MoSe2 in P21/m was studied in DFT (LDA), where its volume per atom equals 20 Å³ per atom.

Within PBE+D3(BJ), Bi2S2ICl in Pmn21 is found to have a volume per atom of 28 Å³ per atom.

Te5Se in C2 was studied in PET-OMat-S+D3(BJ) (machine-learned potential), where its volume per atom equals 31 Å³ per atom.

BaSrRuO4 in I4mm was studied in DFT-PBE, where its volume per atom equals 15 Å³ per atom.

Al2CS in R3m was studied in PET-MAD-S 1.6+D3(BJ) (machine-learned potential), where its volume per atom equals 15 Å³ per atom.

TaNbO5 in Pmc21 was studied in DFT-r2SCAN, where its volume per atom equals 17 Å³ per atom.

HfO2 in P42/nmc was studied in DFT-PBE, where its volume per atom equals 11 Å³ per atom. Experimentally, HfO2 (P21/c) has a volume of 11.53 Å³/atom (diffraction).

PbSi2C2Sn in Cm was studied in PET-OMAD-S (machine-learned potential), where its volume per atom equals 18 Å³ per atom.

BaSeO3 in P21/m was studied in DFT-PBEsol, where its volume per atom equals 17 Å³ per atom.

Al2InP2As in Cm was studied in DFT-PBE, where its volume per atom equals 23 Å³ per atom.

Ge2N2O in Cmc21 was studied in DFT-r2SCAN, where its volume per atom equals 14 Å³ per atom. As measured, Ge2N2O (Cmc21) has a volume of 13.68 Å³/atom (diffraction).

Within DFT-PBE, InB2Sb3 in Imm2 is found to have a volume per atom of 23 Å³ per atom.